DFT results

When hexagonal SrPt₃Zn₂ (P6/mmm) is calculated with r2SCAN+rVV10 (remark: doubtful: it includes the strain energy of another functional's geometry), the heat of formation is -0.81 eV atom⁻¹.
When orthorhombic Y₂Sc₂InN₅ (Immm) is calculated with SCAN (remark: doubtful: it includes the strain energy of another functional's geometry), the heat of formation is -1.63 eV atom⁻¹.
We ran GGA-PBEsol on orthorhombic Pb₂BeSSe₂ (Imm2) and found that its heat of formation is -0.36 eV atom⁻¹.
In the lab, MgNb2O6 (Pbcn) shows a formation enthalpy of -2.966 eV/atom (powder, DSC heat of reaction of MgO with Nb2O5). When monoclinic magnesium niobate (C2/m) is calculated with HSE, the heat of formation is -2.77 eV atom⁻¹.
We ran r2SCAN+rVV10 on rhombohedral Hg₃Zn₄Se₇ (R3) and found that its heat of formation is -0.56 eV atom⁻¹.
When rhombohedral MgZnSe₂ (R3m) is calculated with MACE-MPA-0 (machine-learned potential), the heat of formation is -0.98 eV atom⁻¹.
We ran AM05 on orthorhombic ZrIr (Cmcm) (remark: doubtful: it includes the strain energy of another functional's geometry) and found that its heat of formation is -0.74 eV atom⁻¹.
When monoclinic Bi₅SbAs₃Se₃ (Cm) is calculated with r²SCAN, the heat of formation is -0.06 eV atom⁻¹.
We ran LDA on hexagonal Sr₂CaI₆ (P6̄2m) and found that its heat of formation is -2.03 eV atom⁻¹.
When orthorhombic Zn₄Se₃Te (Pmm2) is calculated with r²SCAN, the heat of formation is -0.76 eV atom⁻¹.
We ran r2SCAN+SOC on Be2Pb3S3Se2 (R-3m) and found that its heat of formation is -0.38 eV atom⁻¹.
When Ba2VSbO6 (Fm-3m) is calculated with r2SCAN-L, the heat of formation is -2.51 eV atom⁻¹.
When trigonal HfZr₂S₃Se₃ (P3m1) is calculated with LDA, the heat of formation is -1.53 eV atom⁻¹.
We ran RPA@r2SCAN on rhombohedral NaLiTiTeO₆ (R3) and found that its heat of formation is -2.13 eV atom⁻¹.
When monoclinic YPb₂BiO₆ (C2/m) is calculated with GGA-PBEsol, the heat of formation is -1.68 eV atom⁻¹.
We ran OFR2 on TiWCoCu (Pmmm) and found that its heat of formation is 0.05 eV atom⁻¹.
When cubic ZrNi₃B (Pm3̄m) is calculated with MACE-MPA-0 (machine-learned potential), the heat of formation is -0.35 eV atom⁻¹.
When monoclinic In₅AsSb₄ (Cm) is calculated with HSE, the heat of formation is -0.25 eV atom⁻¹.
We ran LDA on AuBS2 (I-42d) and found that its heat of formation is -0.21 eV atom⁻¹.
We ran PET-OMat-S+D3(BJ) (machine-learned potential) on rhombohedral Sc₆InYN₈ (R3m) and found that its heat of formation is -1.80 eV atom⁻¹.
When Sr3AsBr3 (Pm-3m) is calculated with GGA-PBEsol, the heat of formation is -1.93 eV atom⁻¹.
We ran r²SCAN on ZrNbW2Ge2 (P4mm) and found that its heat of formation is -0.31 eV atom⁻¹.
We ran HSE on AgTlGeCl6 (P312) and found that its heat of formation is -0.85 eV atom⁻¹.
We ran revTPSS on Cu2CaGeS4 (I-42m) (remark: doubtful: it includes the strain energy of another functional's geometry) and found that its heat of formation is -0.69 eV atom⁻¹.